We ran MACE-MPA-0 (machine-learned potential) on CuPt-type In0.5Ga0.5P and found that its average volume per atom is 23.9 Å³/atom.

When ordered Sn0.25Ge0.625Si0.125 (P3m1) (-2.4% isotropic strain within the (0001) plane) is calculated with PBEsol, the average volume per atom is 24.4 Å³/atom.

When Ge3Si3N8 (Pm) is calculated with PET-OMAD-S (machine-learned potential), the average volume per atom is 11.4 Å³/atom.

When TaVO5 (I4mm) is calculated with SevenNet-l3i5+D3(BJ) (machine-learned potential), the average volume per atom is 17.5 Å³/atom. When TaVO5 (Pnma) is measured, the volume is 16.19 Å³/atom (diffraction).

When MoO6Te (Pmn2_1) (-1.5% isotropic strain within the (010) plane) is calculated with rev-vdW-DF2, the average volume per atom is 12.0 Å³/atom.

When tricesium bismuthide (Fm-3m) is calculated with SevenNet-l3i5 (machine-learned potential), the average volume per atom is 53.1 Å³/atom.

When CaSnF4 (R-3m) is calculated with PBE, the average volume per atom is 15.8 Å³/atom.

We ran rev-vdW-DF2 on NbS2Se2W (P3m1) and found that its average volume per atom is 19.9 Å³/atom.

When AgAl4Ni2Ru (R-3m) (+2.4% isotropic strain within the (0001) plane) is calculated with PET-OMat-S (machine-learned potential), the average volume per atom is 13.9 Å³/atom.

When ZrMo2N3 (P6322) is calculated with LDA, the average volume per atom is 10.3 Å³/atom.

We ran PBE+D3(BJ) on 2H-tantalum disulphide (P6_3/mmc) and found that its average volume per atom is 18.9 Å³/atom. In the lab, TaS2 (P63/mmc) shows a volume of 19.18 Å³/atom (diffraction).

When ordered Sc0.8In0.2N (I4/mmm) is calculated with PBEsol, the average volume per atom is 11.5 Å³/atom.